{"formula": "hexagonal ZnCr2TiN2", "sg": "No. 194", "xc": "r²SCAN", "energy of formation [eV/atom]": -0.90}
{"formula": "CrNi2Ir", "sg": "P42/mmc", "xc": "r²SCAN", "density [g/cm³]": 12.52, "energy above competing phases [meV/atom]": 41, "states at Fermi level [per eV per atom]": 0.85}
{"formula": "NaIn3", "sg": "C2/m", "case": "(111) surface", "xc": "r²SCAN", "remark": "perhaps lowered by a distortion", "surface energy [J/m2]": 0.49}
{"formula": "triclinic ZnCO3·5H2O", "sg": "No. 2", "xc": "r2SCAN+rVV10", "density [g/cm³]": 2.39, "energy above competing phases [meV/atom]": 22, "cohesive energy [eV/atom]": 3.96}
{"formula": "tetragonal V5Mn4C2", "sg": "No. 139", "xc": "r²SCAN", "net moment [μB/atom]": 0.37}
{"formula": "tetragonal LiMn4Ir2Pt5", "sg": "No. 123", "xc": "r²SCAN", "largest atomic moment [μB]": 3.78, "magnetisation [T]": 0.00, "size of the spin polarisation at Fermi level [%]": 0.00, "lead of parallel spins over the best other order [meV per magnetic atom]": -208}
{"formula": "monoclinic FeCo5Al6As2", "sg": "No. 8", "xc": "r²SCAN", "shear modulus [GPa]": 42, "Young's modulus [GPa]": 112}
{"formula": "monoclinic SrTa3O4", "sg": "No. 12", "xc": "r²SCAN", "volume [Å³/atom]": 14.4}
{"formula": "monoclinic Pd3SnO5", "sg": "No. 10", "xc": "r2SCAN+rVV10", "energy of formation [eV/atom]": -1.01}
{"formula": "Cr5S8", "sg": "C2/m", "xc": "PBEsol+DMFT at 600 K with a fixed double counting, paramagnetic", "paramagnet's gap by DMFT [eV]": 0.0, "largest instantaneous local moment along one axis by DMFT [μB]": 3.23, "paramagnet's largest lasting local moment along one axis by DMFT [μB]": 2.95}
{"formula": "rhombohedral Ni2Ir2S5", "sg": "No. 166", "xc": "r2SCAN+rVV10", "volume [Å³/atom]": 16.1}
{"formula": "orthorhombic Fe5Si3", "sg": "No. 65", "xc": "r²SCAN", "bulk modulus [GPa]": 251, "experimental value": "Fe5Si3 (P63/mcm): bulk modulus = 172 GPa (Synchrotron XRD to 96 GPa)"}
{"formula": "monoclinic GaAl2MoTe6", "sg": "No. 5", "xc": "r2SCAN+rVV10", "density [g/cm³]": 4.99, "energy above competing phases [meV/atom]": 102, "cohesive energy [eV/atom]": 3.49}
{"formula": "ZnFeO2", "sg": "Pna21", "xc": "r2SCANh", "volume [Å³/atom]": 12.0}
{"formula": "hexagonal LaNiBi", "sg": "No. 194", "xc": "r²SCAN", "volume [Å³/atom]": 25.0}
{"formula": "triclinic Cu2HgO4", "sg": "No. 2", "case": "without spin polarization", "xc": "r2SCAN+rVV10", "volume [Å³/atom]": 12.9}